DFT results

[DFT (r2SCAN)] cubic RuAcH3 (Pm-3m, no. 221) (remark: the magnetic order is undecided): largest site-resolved magnetic moment = 0.13 Bohr magnetons, magnetic polarization J = 0.05 T, abs(P(E_F)) = 7 %, energy gain of the FM state over the most stable alternative spin configuration = 2 meV per magnetic atom
[r2SCAN+rVV10] rhombohedral MnGe3Te4 (R3m, no. 160): largest site-resolved magnetic moment = 4.44 Bohr magnetons, magnetic polarization J = 0.00 T, energy gain of the FM state over the most stable alternative spin configuration = -50 meV per magnetic atom
[DFT (r2SCAN)] TbMnO3 (Cmcm) (remark: 4f moments left out; the magnetic order is undecided): largest site-resolved magnetic moment = 3.25 Bohr magnetons, magnetic polarization J = 0.85 T, abs(P(E_F)) = 100 %, energy gain of the FM state over the most stable alternative spin configuration = -1 meV per magnetic atom
[DFT-PBEsol] YTi3B2 (P6/mmm) (remark: the magnetic order is undecided): largest site-resolved magnetic moment = 0.08 Bohr magnetons, magnetic polarization J = 0.06 T, abs(P(E_F)) = 10 %, energy gain of the FM state over the most stable alternative spin configuration = 1 meV per magnetic atom
[DFT (r2SCAN)] cubic CrLiO2 (Fd-3m, no. 227): largest site-resolved magnetic moment = 2.38 Bohr magnetons, magnetic polarization J = 0.00 T, energy gain of the FM state over the most stable alternative spin configuration = -63 meV per magnetic atom [measured: CrLiO2 (R-3m): ordered moment = 2.68 μB (for Cr, neutron diffraction)]
[DFT (r2SCAN)] MnBe2 (Fd-3m): largest site-resolved magnetic moment = 3.08 Bohr magnetons, magnetic polarization J = 0.00 T, abs(P(E_F)) = 0.0 %, energy gain of the FM state over the most stable alternative spin configuration = -206.2 meV per magnetic atom
[r2SCAN+U+rVV10] V2OBr4 (C2/m) (remark: the magnetic order is undecided): largest site-resolved magnetic moment = 1.46 Bohr magnetons, magnetic polarization J = 0.28 T, energy gain of the FM state over the most stable alternative spin configuration = 0.0 meV per magnetic atom
[r2SCAN+U] monoclinic MnCuLi3O5 (C2/m, no. 12): largest site-resolved magnetic moment = 2.59 Bohr magnetons, magnetic polarization J = 0.00 T, energy gain of the FM state over the most stable alternative spin configuration = -8 meV per magnetic atom
[r2SCAN+U] cubic Cr2O3 (Ia-3, no. 206): largest site-resolved magnetic moment = 2.49 Bohr magnetons, magnetic polarization J = 1.39 T, energy gain of the FM state over the most stable alternative spin configuration = 6.2 meV per magnetic atom [measured: Cr2O3 (corundum, R-3c): ordered moment = 2.8 μB (for Cr, neutron diffraction)]
[DFT (r2SCAN)] HgMnS2 (P-4m2): largest site-resolved magnetic moment = 4.14 Bohr magnetons, magnetic polarization J = 0.00 T, energy gain of the FM state over the most stable alternative spin configuration = -95 meV per magnetic atom
[DFT (r2SCAN)] tetragonal RhCo2Ti (P4/mmm, no. 123): largest site-resolved magnetic moment = 1.72 Bohr magnetons, magnetic polarization J = 0.64 T, abs(P(E_F)) = 82 %, energy gain of the FM state over the most stable alternative spin configuration = 21 meV per magnetic atom
[DFT (r2SCAN)] tetragonal Rh2H3 (P-4m2, no. 115) (remark: the magnetic order is undecided): largest site-resolved magnetic moment = 0.11 Bohr magnetons, magnetic polarization J = 0.09 T, abs(P(E_F)) = 40 %, energy gain of the FM state over the most stable alternative spin configuration = 0.9 meV per magnetic atom